SCAN+rVV10 gives ordered SnS1.5Se0.5 (Pmn2_1, #31) a formation enthalpy of -0.47 eV atom⁻¹.
CAM-B3LYP gives Na3AlGa2O6 (sodium aluminum gallium oxide) (C2/m, #12) a cell volume per atom of 9.9 Å3/atom.
DFT-PBEsol predicts that Ca2VO3 (calcium vanadium oxide) (Immm, #71) has a net magnetic moment μ of 0.00 Bohr magnetons per atom.
DFT-PBEsol predicts that La2GeCN4F2 (C2/m, #12) has a B0 of 59 GPa.
DFT-PBEsol gives Nb3Al5 intermetallic (Pmmm, #47) (remark: without LO-TO splitting) a highest phonon wavenumber at q = 0 (without LO–TO splitting) of 363 cm⁻¹.
CAM-B3LYP gives AgCuAl2Te4 (silver copper aluminum telluride) (I-4, #82) (+2% (100) biaxial strain) a calculated band gap Eg of 4.39 eV.
DFT (r2SCAN) predicts that Cd2MgSTe2 (I-4m2, #119) (remark: without LO-TO splitting) has a highest phonon wavenumber at q = 0 (without LO–TO splitting) of 286 cm⁻¹.
PET-MAD-S 1.6 (machine-learned potential) gives Sn4SSe2Te (P4mm, #99) a formation enthalpy of -0.36 eV atom⁻¹.
DFT-PBEsol gives Ag2ScInBr6 (silver scandium indium bromide) (R3, #146) an ε(0) of 14.8.
HISS gives MgCdSi2P4 (I-4) a Debye temperature (elastic) of 452.7 K.
DFT-PBEsol predicts that Na2MgSnSe4 (sodium magnesium tin selenide) (I-4, #82) has a direction-averaged hole mass mh (harmonic mean) of 0.549 m0, an elastic constant C11 of 51.47 GPa, an elastic constant C12 of 22.09 GPa, an elastic constant C13 of 21.70 GPa and an elastic constant C33 of 16.43 GPa.
BEEF-vdW predicts that HfTaSi (Ima2) has a mean density of states in a window of roughly ±0.2 eV centred on EF of 0.541 states/eV per atom.
DFT (r2SCAN) predicts that SnZnS2 (P3m1) (remark: without LO-TO splitting) has a highest phonon wavenumber at q = 0 (without LO–TO splitting) of 318 cm⁻¹.
DFT (r2SCAN) predicts that PbSnSe2 (P4/mmm) (-1.6% biaxial strain in the (001) plane) has a lowest Γ-point phonon frequency excluding acoustic modes (imaginary reported as negative) of -70.37 cm⁻¹.
MACE-MPA-0 (machine-learned potential) gives Pd3Pt5B4 (palladium platinum boride) (Cm, #8) (remark: doubtful: it relaxed to a cell whose proportions differ from the given one's by over 8%) a S-wave velocity of the polycrystalline material of 1.584 km s⁻¹ and a Debye temperature (elastic) of 226.0 K.
PET-MAD-S 1.6 (machine-learned potential) predicts that Fr2AsOCl4F (I4mm, #107) (uniaxial strain ∥ [001]: -0.8%) has a cell volume per atom of 27.4 Å3/atom.
DFT (r2SCAN) predicts that AgIn intermetallic (Amm2, #38) has a formation enthalpy of 0.01 eV atom⁻¹.
r2SCAN+D4 predicts that CsTlCu2Br3Cl (P1, #1) (-2.4% (001) biaxial strain) has an average electronic part of the relative permittivity of 3.484 and an orientationally averaged refractive index in the long-wavelength limit of 1.867.
SevenNet-0 (machine-learned potential) predicts that CdBe6S7 (cadmium beryllium sulfide) (R3m, #160) has an isotropic shear modulus μ (Hill approximation) of 37.40 GPa, an isotropic Young's modulus in the Voigt–Reuss–Hill (VRH) scheme of 97.93 GPa, an elastic constant C11 of 136.6 GPa, an elastic constant C12 of 51.90 GPa, an elastic constant C13 of 56.08 GPa and an elastic constant C33 of 173.7 GPa.
rSCAN predicts that WPdSi2 (P4/mmm) has a calculated band gap Eg of 0.00 eV.
hybrid DFT (HSE06) predicts that ZrSnSeTe3 (P3m1, #156) has a calculated band gap Eg of 0.00 eV.
r2SCAN+rVV10 gives TaMoNiPt intermetallic (Pmmm, #47) a mean density of states in a window of roughly ±0.2 eV centred on EF of 0.695 states/eV per atom and a ⟨vF⟩ of 3.892 10⁵ m/s.
LAK predicts that Cu2Al3 (P-3m1) has a mean density of states in a window of roughly ±0.2 eV centred on EF of 0.220 states/eV per atom.
PET-OMat-S+D3(BJ) (machine-learned potential) predicts that GeBiSe3 (R-3) has a lowest Γ-point phonon frequency excluding acoustic modes (imaginary reported as negative) of 25.76 cm⁻¹.
DFT-PBEsol gives Cs2BaH4 (cesium barium hydride) (I4/mmm, #139) an elastic constant C13 of 5.44 GPa, an elastic constant C33 of 27.31 GPa, an elastic constant C44 of 4.05 GPa, a Poisson's ratio (Hill) of 0.283, an aggregate compressional wave velocity VP of 2.572 km s⁻¹ and a S-wave velocity of the polycrystalline material of 1.414 km s⁻¹.
PET-MAD-S 1.6 (machine-learned potential) predicts that ordered Ga0.2Al0.8As (I-4, #82) has an isotropic shear modulus μ (Hill approximation) of 39.96 GPa, an isotropic Young's modulus in the Voigt–Reuss–Hill (VRH) scheme of 100.0 GPa, a Poisson's ratio (Hill) of 0.252, an empirical Vickers hardness estimate of 6.033 GPa, an aggregate compressional wave velocity VP of 5.484 km s⁻¹ and a S-wave velocity of the polycrystalline material of 3.159 km s⁻¹.
DFT-PBEsol gives L12 TaRh3 (remark: without LO-TO splitting) a highest phonon wavenumber at q = 0 (without LO–TO splitting) of 229 cm⁻¹.
HISS predicts that Ba2ZrSnO6 (barium zirconium tin oxide) (Fm-3m, #225) (at a pressure of 1.5 GPa) has a calculated Eg^dir of 7.047 eV. When BaZr0.5Sn0.5O3 (alloy, Pm-3m) at ambient pressure is measured, the band gap is 4.2 eV (UV-vis diffuse reflectance at room temperature).
PBEsol+DMFT predicts that AgNiP (silver nickel phosphide) (P4/nmm, #129) (lattice fixed to that of MgNiP) has a maximum PM-phase persistent d-shell moment of 0.082 Bohr magnetons, a largest instantaneous d-shell magnetic moment of 0.998 Bohr magnetons and a quasiparticle mass enhancement of 1.169.
PBE0 gives 2H-SnS2 (P-3m1, #164) (applied [11-20]–[1-100] shear of +3%) a calculated Eg^dir of 3.389 eV. As measured, unstrained SnS2 (P-3m1) has a smallest direct gap of 2.88 eV (optical measurement).
DFT-PBEsol predicts that InGa3AlP5 (indium gallium aluminum phosphide) (R3m, #160) has a formation enthalpy of -0.38 eV atom⁻¹.
DFT-PBEsol gives CrSi2-type TaGe2 (at a pressure of 10 GPa) a lowest Γ-point phonon frequency excluding acoustic modes (imaginary reported as negative) of 76.05 cm⁻¹.